Simulation summary

| crystal | symmetry | case | method | bulk modulus [GPa] | lab value |
|---|---|---|---|---|---|
| HfP<sub>2</sub>S<sub>2</sub>Zr | Imm2, No. 44 | - | PET-MAD-S 1.6 (machine-learned potential) | 118 | - |
| BiF<sub>6</sub>Rb<sub>3</sub> | R3, No. 146 | - | DFT-PBEsol | 24 | - |
| Mg2HgZnTeS3 | Cm | - | DFT-PBEsol | 55 | - |
| CN<sub>3</sub>Nb<sub>2</sub>Ti<sub>2</sub> | P2/m, No. 10 | - | DFT-PBEsol | 308 | - |
| In2S2Se | R-3m | - | rVV10 | 42 | - |
| YNi3Zn2 | P6/mmm | - | DFT-PBEsol | 138 | - |
| Mg2RuZn | Imm2 | - | DFT-PBEsol | 87 | - |
| W2TaNbC4 | Pmmm | - | PET-OMAD-S (machine-learned potential) | 325 | - |
| MgO<sub>4</sub>S | Cmcm, No. 63 | under an applied pressure of 5 GPa | DFT-PBEsol | 95 | MgO4S (Cmcm): bulk modulus = 64.11 GPa (neutron powder diffraction to 6.4 GPa at room temperature) |
| Br<sub>4</sub>ORbV | C2, No. 5 | - | DFT-HSE06 | 4 | - |
| ordered Sc<sub>0.5</sub>In<sub>0.5</sub>N | R3m, No. 160 | - | vdW-DF-cx | 134 | - |
| Au<sub>2</sub>Ba<sub>2</sub>Na<sub>2</sub>Se<sub>3</sub>Te | P1, No. 1 | - | DFT-PBEsol | 29 | - |
| BaGa<sub>2</sub>IrRh | I-4m2, No. 119 | - | PET-OMat-S (machine-learned potential) | 53 | - |
| Ag<sub>4</sub>In<sub>2</sub>La | I4/mmm, No. 139 | - | PET-MAD-S 1.6 (machine-learned potential) | 70 | - |
| LaMgRh<sub>4</sub> | F-43m, No. 216 | - | DFT-PBEsol | 159 | - |
| O<sub>9</sub>Pb<sub>3</sub>SrTa<sub>2</sub> | P6<sub>3</sub>/m, No. 176 | - | SevenNet-0 (machine-learned potential) | 82 | - |